DFT results

Formula, Space group, Case, Method, Remark, Result, expt.
In3GaO6, R-3, R-3 order with 50% unlike pairs, SevenNet-0+D3(BJ) (machine-learned potential), -, ΔE relative to the R3 configuration 5.776 meV/atom, -
Ag5 Cu1 Sn2, "Pmm2, No. 25", -, MACE-MPA-0 (machine-learned potential), -, volume per atom 18.6 Å³ per atom, -
double perovskite La2CrFeO6, R-3, +3% uniaxial strain along [1-100], MACE-MPA-0+D3(BJ) (machine-learned potential), -, volume per atom 12.3 Å³ per atom, -
Fe3 Mn3 Ni4, "P4/mmm, No. 123", -, GGA-PBEsol, doubtful, volume per atom 10.5 Å³ per atom, -
F4 Li1 Mg1 Rb1, "P4/mmm, No. 123", -, DFT-LDA, -, electron effective mass m* 0.56 m_e, -
Fe2 O4 Zr1, "Fd-3m, No. 227", -, PET-OMat-S (machine-learned potential), -, Voigt–Reuss–Hill shear modulus 36.47 GPa; Hill-averaged Young's modulus 100.8 GPa; C11 179.8 GPa; C12 122.4 GPa; C44 42.81 GPa, -
Mg2Zn3O5, I-4m2, -0.75% uniaxial strain along [001], DFT-LDA, -, mh* (harmonic average over directions) 0.859 m_e, -
Ga1 P1 Se3, "R-3, No. 148", -, rev-vdW-DF2, -, N(E) within ~0.2 eV of EF 0.432 states/eV per atom, -
Al3 Ga1 O8 Zn2, "Cm, No. 8", -, GGA-PBEsol, -, theoretical bandgap energy 2.28 eV, -
In1 Li2 Sn1, "Fm-3m, No. 225", at a pressure of 2 GPa, PET-OMAD-S (machine-learned potential), -, volume per atom 18.1 Å³ per atom, -
manganese nickel nitride, "Pm-3m, No. 221", +1.5% uniaxial strain parallel to [001], DFT-LDA, -, net magnetization 1.09 μ_B/atom, -
CrFeCoSi, F-43m, at 5 GPa, GGA-PBEsol, -, net magnetization 0.64 μ_B/atom, "CrFeCoSi (alloy, Fm-3m) at ambient pressure: saturation moment per atom 0.705 μB (saturation magnetization)"
TaOTe, Pmn21, at 2.5 GPa, r²SCAN, -, N(E) within ~0.2 eV of EF 0.577 states/eV per atom, -
Bi1 Ge1 Sb1 Se4, -, "nanosheet, biaxial strain ε∥ = +2.4%", DFT-LDA, -, energy difference ΔE with respect to the unstrained lattice 8.364 meV/atom; average in-plane stress (tensile positive) 2.804 N/m, -
Ag2ClBr, Amm2, -, GFN1-xTB (tight binding), -, volume per atom 23.4 Å³ per atom, -
InCo3BiS2, R-3m, -, GGA-PBEsol, -, unit-cell edge length a 5.348 Å; lattice constant c 13.23 Å; ρ 8.585 g cm⁻³; mean nearest-neighbour distance 2.301 Å; smallest first-neighbour distance of indium 2.692 Å; longest In–X distance (X = first-shell neighbor) 2.692 Å, -